[DFT (PBE)] NaLiC2 [Imm2]: theoretical bandgap energy = 3.48 eV
[PBE0@PBE] ordered AlSe0.5S0.5 [R3m], ultrathin sheet, 3 layers (remark: doubtful): conduction band minimum below the vacuum level = 3.50 eV
[r2SCAN+rVV10] YScN2(110) surface [P4/mmm], 11.8 Å film: conduction band minimum below the vacuum level = 2.98 eV
[DFT (r2SCAN)] Sr3Ga3Si2TaO14 [P321], neutral Ta-on-Ga antisite, 46-atom cell (remark: doubtful: the moment doesn't fit the electron count, so bands are partly filled on this k-mesh): total magnetization of the cell = 1 μB, largest local spin magnetic moment μ_spin = 0.320 μB
[r2SCAN+rVV10] ordered Hf0.8Zr0.2Se2 [C2/m], ultrathin sheet, 2 layers: theoretical bandgap energy = 0.82 eV
[DFT (PBE)] TiTa2Ge2Si4 [C2]: electronic density of states near the Fermi level (within about 0.4 eV) = 0.287 states/eV per atom
[DFT (PBEsol)] Ge5SiN8 [R-3m], Al substituting for Ge (4-fold site), 1 in 10: substitution energy E_sub = -0.82 eV
[PBE+D3(BJ)] MoReS2Se2 [Cm]: formation enthalpy = -0.56 eV per atom
[PET-OMat-S (machine-learned potential)] AgInTe2 [R3m]: C44 = 8.36 GPa
[r2SCAN+rVV10] TiNbC2 [R-3m]: electronic density of states near the Fermi level (within about 0.4 eV) = 0.301 states/eV per atom
[DFT (PBEsol)] LiMg7 [P-6m2], (11-20) surface, 6.3 Å film: surface energy per unit area = 0.79 J m-2
[DFT (PBE)] ordered Hf0.5Ti0.5Si2 [Amm2]: electronic density of states near the Fermi level (within about 0.2 eV) = 0.237 states/eV per atom
[PET-OMAD-S (machine-learned potential)] HfNbAlC [P-3m1], N substituting for C (next to 6 Hf), 1 in 8: substitution energy E_sub = -2.09 eV
[PBE+D3(BJ)] CuSb2AlTe5 [P3m1], neutral Al antisite on the Cu site, 36-atom cell (remark: doubtful: the average over energy may be far from the value at the Fermi level itself, and can even change the other way): electronic density of states near the Fermi level (within about 0.4 eV) = 0.258 states/eV per atom
[DFT (PBE)] Mn [Fm-3m], (110) surface, 8.7 Å film (remark: doubtful): electronic density of states near the Fermi level (within about 0.2 eV) = 1.536 states/eV per atom
[PW91] TiAl4(11-20) surface [R-3m], 8.8 Å film: electronic density of states near the Fermi level (within about 0.2 eV) = 0.718 states/eV per atom
[r2SCAN+D3(BJ)] ordered PtTe1.75S0.25 [P3m1]: formation enthalpy = -0.41 eV per atom
[PBE+D3(BJ)] Sb2SeSI2 [Pmc21]: electron effective mass = 0.31 m_0
[RPBE+D3] CuAl4(001) surface [Immm], 21.1 Å film: electronic density of states near the Fermi level (within about 0.2 eV) = 0.386 states/eV per atom
[DFT (PBEsol)] ordered AgBr0.5I0.5(11-20) surface [R3m], 6.7 Å film: IP = 5.75 eV
[DFT (LDA)] Bi2Te3 [R-3m], sheet, 1 layer: theoretical bandgap energy = 1.02 eV; vs observed: Bi2Te3 (rhombohedral tetradymite, R-3m): band gap = 0.14 eV (film, 10 layers, 300 K, ARPES)
[DFT (r2SCAN)] CaMnBi2(100) surface [P4/nmm], 6.8 Å film (remark: not the ground state): net spin moment = 0.79 μB per atom
[PET-OMAD-S (machine-learned potential)] HfMoSi(100) surface [Pnma], 10.4 Å film: surface energy per unit area = 3.00 J m-2
[PET-MAD-S 1.6 (machine-learned potential)] In2Ga2PAs3(010) surface [Cm], 4.1 Å film: surface energy per unit area = 0.48 J m-2